DFT results

Within DFT (LDA), AgMnSe2(11-20) (R3m, #160) (thickness t = 5.5 Å) (remark: not the ground state) is found to have a work function of 5.1 eV.
KB3H8 (Cmcm, #63) was studied in GW (G₀W₀@HSE06), where its calculated width of the largest electronic gap close to EF equals 8.934 eV and its calculated gap between the highest occupied and lowest unoccupied levels equals 8.934 eV.
Within r²SCAN+rVV10, a Co_Cu center in Nb2Ni9Cu (P4/mmm, #123) (1 of 4 replaced) is found to have a substitution energy E_sub of 0.2 eV.
Within DFT-PBEsol, a Cd_Sn center (next to 4 In, 6 Mg and 2 Sn) in Mg3In2Sn3 (P-1, #2) (1 of 12 replaced) is found to have a DOS within ~0.4 eV of EF of 0.396 states/eV per atom.
A Cl_Se center (site 1 of 3) in monoclinic As2Se3 (1 of 24 replaced) was studied in r²SCAN+SOC (remark: doubtful: it includes the strain energy of another functional's geometry), where its substitution energy E_sub equals 0.4 eV.
Within HSE12s, a Hf_Zr center (site 1 of 2) in Zr4TiC5 (C2/m, #12) (1 of 12 replaced) is found to have a DOS within ~0.4 eV of EF of 0.111 states/eV per atom.
Within PET-OMat-S (machine-learned potential), MgAg5Bi2Se8 (P1) (close pair) is found to have an E(pair) − E(isolated defects) of -0.091 eV.
An As_Te center (next to 1 Cd, 3 Pb and 2 Sn) in Pb2CdSnTe4 (P2/m, #10) (doped with 12.5% arsenic) was studied in DFT-PBEsol, where its calculated gap between the highest occupied and lowest unoccupied levels equals 0.000 eV.
Within WC, a neutral V_Ga center (site 3 of 5) in Ga5AlAs2Sb4 (Pmm2, #25) (24-atom supercell, referenced to the pure elements) (remark: doubtful: it includes the strain energy of another functional's geometry) is found to have a defect formation energy of 2.3 eV.
DyAl3(111) (Pm-3m, #221) (thickness t = 7.3 Å) was studied in DFT-r2SCAN, where its net spin moment equals 1.3 Bohr magnetons per atom.
Within DFT-HSE06, In3GaPAs3(11-20) (P3m1, #156) (thickness t = 8.4 Å) is found to have a calculated minimum direct band gap of 1.902 eV.
InSb3Te6 (Pm, #6) was studied in DFT (LDA), where its mixing energy relative to In2Te3 and Sb2Te3 in the R-3m structure equals 2.197 meV atom⁻¹.
A neutral Te_Cd center (next to 1 Se and 3 Te) in Mg2Cd2Se3Te (R3m, #160) (32-atom supercell, referenced to the pure elements) was studied in r²SCAN+D3(BJ)-ATM (remark: doubtful: it includes the strain energy of another functional's geometry), where its defect formation energy equals 2.6 eV.
TiAgAl2(100) (I-4m2, #119) (thickness t = 5.8 Å) was studied in EAM (force field), where its surface energy σ equals 1.0 J/m².
rock-salt LaN (Fm-3m) was studied in DFT-PBEsol, where its average volume per atom equals 18 Å^3/atom. Experiment gives it a volume of 18.50 Å³/atom (diffraction).
A neutral Al_i center in Sc2AgAl2 (P4/mbm, #127) (30-atom supercell, referenced to the pure elements) was studied in PET-OMat-S (machine-learned potential), where its defect formation energy equals -0.2 eV.
Y2Rh2Zn(010) (C2/c, #15) (thickness t = 10.6 Å) was studied in HSEsol, where its work function equals 3.3 eV.
Within DFT-PBEsol, the (010) surface of SnGe2SeTe2 (Cm) (8.3 Å film) is found to have a surface energy σ of 0.3 J/m².
SrLa2S2F4(100) (I4/mmm, #139) (thickness t = 6.0 Å) was studied in DFT-r2SCAN, where its E_vac − E_CBM equals 2.6 eV.
Within DFT-HSE06, Cs2SnBr4I2 (I4/mmm, #139) is found to have a calculated band-gap energy of 2.0 eV. As measured, Cs2SnBr4I2 (alloy, Fm-3m) has an optical gap of 1.63 eV (film, UV-vis-NIR absorption edge).
Within DFT-r2SCAN, the (10-10) surface of Hf6ZnSn2 (P-62m) (19.8 Å film) is found to have a work function of 4.1 eV.
Within DFT-r2SCAN, a neutral V_Ga center (site 3 of 4) in Ga4Al3AsSb6 (P1, #1) (calculated in a cell of 42 atoms) (remark: doubtful: the moment doesn't fit the electron count, so bands are partly filled on this k-mesh) is found to have a M_tot per cell of 1.216 μ_B and a max. atomic spin moment ms of 0.126 μ_B.
ZrTaNi4Si4 (Cmmm) was studied in DFT-HSE06, where its DOS within ~0.4 eV of EF equals 0.366 states/eV per atom, its highest Gamma-point phonon wavenumber of the calculated cell equals 531.0 1/cm and its mixing energy relative to TaNi2Si2 and ZrNi2Si2 in the I4/mmm structure equals 9.321 meV atom⁻¹.
A Ta_Ti center (site 1 of 2) in Ti4AlSiC2 (P-6m2, #187) (1 of 16 replaced) was studied in DFT-HSE06, where its substitution energy E_sub equals 0.3 eV.